First-principles data

Within OFR2, YAlGe (P-62m) is found to have a ΔHf of -0.6 eV atom⁻¹.

Zn3GaO4 (I-42m) was studied in SevenNet-0 (machine-learned potential), where its ΔHf equals -1.4 eV atom⁻¹.

Within HSE06, CaRhNiPb2 (I-4m2) is found to have a theoretical band-gap energy of 0.0 eV.

Within PBEsol, wurtzite BP (+2.25% (11-20) biaxial strain, out-of-plane dimension fixed) (remark: without LO-TO splitting) is found to have a highest Γ-point phonon frequency of 787 1/cm. Experiment gives unstrained BP (zinc blende, F-43m) a highest zone-centre phonon of 794 cm⁻¹ (300 K, Raman scattering).

Within r²SCAN, AlScN2 (C2/m) (remark: without LO-TO splitting) is found to have a highest Γ-point phonon frequency of 784 1/cm.

Within PET-OMat-S (machine-learned potential), Ac4Se3SBr4 (I-42m) is found to have a VRH shear modulus G of 10.32 GPa, an E_Hill of 28.61 GPa, a maximum phonon frequency at Γ (simulation cell) of 219.6 1/cm, an alloy formation enthalpy from the P4/nmm parent compounds AcSBr and AcSeBr of 3.976 meV atom⁻¹, a Poisson's ratio (Voigt–Reuss–Hill average) of 0.387 and a polycrystalline P-wave velocity of 3.032 km/s.

Sc3S4 (C2/m) was studied in SevenNet-l3i5 (machine-learned potential), where its average volume per atom equals 20 A^3/atom.

K3RbGe2As4 (Cm) (-2% uniaxial strain along [100]) was studied in r²SCAN, where its average volume per atom equals 31 A^3/atom.

Within AM05, MgCd2S3 (P-3m1) (biaxial ε∥ = +4.5%, (0001) plane) is found to have an E(ε) − E(0) of 30.35 meV atom⁻¹ and an average in-plane stress (σxx + σyy)/2 (tensile > 0) of 5.538 GPa.

Ca2Au3Si (R-3m) was studied in PBEsol, where its density of electronic states g(E) within roughly 0.2 eV on either side of the Fermi level equals 0.363 states/eV per atom, its VRH shear modulus G equals 37.67 GPa, its E_Hill equals 99.67 GPa, its stiffness matrix element C11 equals 150.8 GPa, its stiffness matrix element C12 equals 68.97 GPa and its stiffness matrix element C13 equals 64.73 GPa.

Sr2CaTe3 (P-3m1) was studied in r²SCAN, where its θD from elastic constants equals 225.8 K.

AuBO2 (Fmmm) was studied in MACE-MPA-0 (machine-learned potential), where its average volume per atom equals 15 A^3/atom.